r2SCAN run on Mo3Ta (Immm) finished: resistivity at 300 K = 4.7 μΩ cm
PBEsol run on ZnPt4Ni3 (I4/mmm) finished: resistivity at 300 K = 13.0 μΩ cm
r2SCAN run on antiperovskite CdNi3N finished: resistivity at 300 K = 40.0 μΩ cm
PBEsol + spin-orbit coupling run on PtLaGe2 (Cmcm) finished: resistivity at 300 K = 36.0 μΩ cm
PBEsol run on AlPt4Ni3 (I4/mmm) finished: resistivity at 300 K = 17.0 μΩ cm
r2SCAN run on hexagonal close-packed Os finished: resistivity at 300 K = 7.3 μΩ cm [measured: resistivity 8.1 μΩ cm (polycrystal, 273 K, handbook value)]
r2SCAN run on GaRhTh (P-62m) finished: resistivity at 300 K = 49.0 μΩ cm